r2SCAN predicts that NiMnSe2 in #5 has a total magnetic moment per atom of 0.75 μB per atom.
r2SCAN gives MoFe6Al in #123 a formation energy from the elements of 0.00 eV per atom.
PBE gives Mn2Ga2S5 in #164 a ρ of 3.54 g/cm³, an E_hull (compound itself excluded from the hull) of 37 meV per atom and a cohesion energy of 3.77 eV per atom. Experiment gives Mn2Ga2S5 (P-3m1) a density of 3.73 g/cm³ (trigonal).
r²SCAN+U predicts that Cs2MoBr6 in #225 (remark: the magnetic order is undecided) has a total magnetic moment per atom of 0.22 μB per atom.
r2SCAN predicts that ScNiSi in #12 has a formation energy from the elements of -0.82 eV per atom.
r2SCAN gives Na2GeIrO6 in #14 a cell volume per atom of 10.2 Å^3/atom.
PBE predicts that RbNa5O3 in #156 has a formation energy from the elements of -1.12 eV per atom.
a study of an altermagnet's splitting in HSE06 (with r²SCAN+U's k-mesh correction) predicts that PbNiO3 in #62 has an average altermagnetic spin splitting (HSE06) of 0.022 eV.
r²SCANh gives Ra2LaBiO6 in #148 a calculated VBM–CBM gap of 3.62 eV.
r²SCAN+D4 gives Bi6O7Se2 in #5 a formation energy from the elements of -1.10 eV per atom.
r²SCAN+rVV10 predicts that perovskite NaSbO3 in #62 has a cell volume per atom of 11.2 Å^3/atom. In experiments on NaSbO3 (Pnma), the volume is 11.21 Å³/atom (diffraction).
r²SCAN+rVV10 gives CBr4 in I-42m a cell volume per atom of 29.1 Å^3/atom. As measured, CBr4 (C2/c) has a volume of 31.88 Å³/atom (diffraction).
r2SCAN predicts that ScNbO4 in #88 has a ρ of 5.11 g/cm³, an E_hull (compound itself excluded from the hull) of 30 meV per atom and a cohesion energy of 6.97 eV per atom.
PBE0 predicts that elpasolite Cs2NaLuF6 has a total magnetic moment per atom of 0.00 μB per atom.
HSE06 predicts that CdTl2SnPo4 in #121 has a calculated smallest direct gap of 0.45 eV.
r2SCAN gives RbRuO2 in I-42d a ρ of 5.42 g/cm³, an E_hull (compound itself excluded from the hull) of 303 meV per atom, a cohesion energy of 4.20 eV per atom and a DOS at the Fermi level of 0.29 per eV per atom.